Simulation summary

formula  space group  functional  result  experiment
rhombohedral Mo3Re3Si2 (molybdenum rhenium silicide)  R32  DFT (r2SCAN)  ρ 13.07 g/cc; energy above the lowest-energy combination of other phases 147 meV atom⁻¹; cohesive energy of the solid 6.22 eV/atom; density of states at the Fermi level 0.54 per eV per atom  -
cubic perovskite BaS3Zr  -  QSGW  calculated band gap 1.70 eV  BaS3Zr (Pnma): band gap 1.92 eV (single crystal, 295 K, band-to-band photoluminescence)